Computed values

- Heusler Mn2VGa in Fm-3m: PET-OMat (a learned potential that was trained on PBE), at its own relaxed structure and not DFT's volume 12.4 Å³/atom; vs observed: volume 14.15 Å³/atom (diffraction)
- tetragonal potassium bifluoride: DFT (PBEsol) energy of formation -2.33 eV/atom; vs observed: formation enthalpy -219.98 kcal/mol, or -2.3848 eV/atom (298 K)
- Ba3Ta2Se9 in P21/c: vdW-DF3-opt2 energy of formation -1.32 eV/atom
- Cs2ZnGe3Te8 in P212121: DFT (r2SCAN) volume 38.3 Å³/atom; vs observed: volume 35.86 Å³/atom (293 K, diffraction)
- hexagonal close-packed titanium: DFT (PBE) lattice constant a 2.939 Å, lattice constant c 4.650 Å; vs observed: a = 2.95, c = 4.684 Å (α, hP2, 298 K)
- InNbO4 (indium niobate) in P2/c: r2SCAN, at 300 K with vibrations volume 12.2 Å³/atom; vs observed: volume 11.96 Å³/atom (diffraction)
- rock salt calcium telluride: r2SCAN0 energy of formation -2.04 eV/atom; vs observed: formation enthalpy -263.6 kJ/mol (B1, 298.15 K)
- enargite-type copper thiophosphate: rVV10 energy of formation -0.30 eV/atom